DFT results

With SCAN, we obtain for intermetallic PdCu4In (space group F-43m) (remark: doubtful: it includes the strain energy of another functional's geometry) an E_form of -0.11 eV atom⁻¹.

With DFT-HSE06, we obtain for intermetallic Hf5Os4Co (space group P4/mmm) (under biaxial strain of -3% in the (001) plane) (remark: doubtful) an electron spin polarization in an energy window around EF of 31.51 %.

With DFT-HSE06, we obtain for In2MgSeSTe2 (space group Pc) a crystal density of 4.619 g cm⁻³, an average nearest-neighbor distance of 2.589 Å, a lattice parameter a of 7.363 Å, a unit cell dimension b of 8.491 Å, a lattice constant c of 8.861 Å and a conventional-cell β of 126.4 degrees.

Calculations on HfVS3Te (space group P3m1) with DFT-r2SCAN yield a magnetic moment of 0.21 μB/atom.

With DFT-PBEsol, we obtain for potassium silver gold selenide (K2AgAuSe2) (space group P-6m2) an E_form of -0.65 eV atom⁻¹.

Calculations on titanium cobalt sulfide (Ti3CoS6) (space group R-3) with mBEEF (remark: doubtful: it includes the strain energy of another functional's geometry) yield an E_form of -1.23 eV atom⁻¹.

With DFT-PBEsol, we obtain for hexagonal ditantalum nitride (space group P-31m) (-2.4% [1-100] uniaxial strain) a cell volume per atom of 13.0 Å^3/atom.

Calculations on zirconium titanium vanadium nitride (ZrTiVN3) (space group P3m1) (under biaxial strain of -3% in the (11-20) plane) with DFT-PBEsol yield a cell volume per atom of 9.5 Å^3/atom.

Calculations on Zn4MnSe4Te (space group I-4) with DFT-HSE06 yield a bulk elastic modulus of 56 GPa.

Calculations on Lu3NiAl3Ge2 (space group P-62m) with MACE-MPA-0 (machine-learned potential) yield a cell volume per atom of 18.3 Å^3/atom.

With DFT-r2SCAN, we obtain for Fe9Mo3Co2 (space group Amm2) (at 5 GPa) (remark: doubtful) a magnetic moment of 1.78 μB/atom.

Calculations on cadmium aluminum telluride (CdAl2Te4) (space group P-42m) (constrained to the ZnAl2Te4 lattice) with SCAN0 yield a calculated min. direct gap of 3.084 eV.

Calculations on Ca2TiSe4 (space group Cmmm) with SevenNet-l3i5 (machine-learned potential) yield an E_form of -1.57 eV atom⁻¹.

With DFT-PBEsol, we obtain for germanium (space group Ia-3) a lattice parameter a of 6.950 Å, a crystal density of 5.749 g cm⁻³ and an average nearest-neighbor distance of 2.460 Å. As measured, it has a = 6.932 Å and a density of 5846 kg/m³ (δ, cubic, metastable, decompressed from high pressure).

Calculations on Li2MoO4 (space group Fd-3m) with DFT-PBEsol yield an E_form of -2.20 eV atom⁻¹. As measured, Li2MoO4 (R-3) has a formation enthalpy of -363.36 kcal/mol (298 K).

Calculations on intermetallic NbRuCo (space group P6_3/mmc) with SevenNet-l3i5 (machine-learned potential) yield a stiffness matrix element C44 of 2.22 GPa, an isotropic Poisson ratio (VRH) of 0.468, a longitudinal acoustic velocity (polycrystalline average) of 4.955 km/s, an isotropic aggregate VS of 1.213 km/s and a θD from the mean sound velocity of 171.0 K.